Formation energy, by material and method

chalcopyrite ZnGeP2 (I-42d)
- calculated, LDA: -0.229 eV/atom
- calculated, PBEsol: -0.214 eV/atom
- calculated, PBE: -0.233 eV/atom
- calculated, HSE06: -0.281 eV/atom
- calculated, optB86b-vdW: -0.218 eV/atom
- lab: -96.7 kJ/mol, or -0.251 eV/atom (formation enthalpy)

UOCl2 (Pbam)
- calculated, r²SCAN+U: -2.74 eV/atom
- lab: -260 kcal/mol, or -2.819 eV/atom (formation enthalpy, 298 K)
- lab: -1066.9 kJ/mol, or -2.7644 eV/atom (formation enthalpy, 298 K)
- lab: -1069.4 kJ/mol, or -2.7709 eV/atom (formation enthalpy, orthorhombic, 298 K)
- lab: -261.7 kcal/mol, or -2.837 eV/atom (formation enthalpy, 298 K)

Sc2(SO4)3 (R-3)
- calculated, r2SCAN: -2.248 eV/atom
- lab: -881 kcal/mol, or -2.247 eV/atom (formation enthalpy, 298 K, solution calorimetry)

Ag3AuSe2 (I4132)
- calculated, PET-OMAD-S+D3(BJ) (machine-learned potential): -0.009 eV/atom
- calculated, HSE06: -0.175 eV/atom
- calculated, r²SCAN+rVV10: -0.129 eV/atom
- calculated, PBEsol: -0.052 eV/atom
- calculated, r2SCAN: -0.148 eV/atom
- lab: -77.17 kJ/mol, or -0.1333 eV/atom (formation enthalpy, powder, 298.15 K, EMF of solid-state galvanic cells)
- lab: -77 kJ/mol, or -0.133 eV per atom (formation enthalpy, at 298 K, by galvanic cell measurements)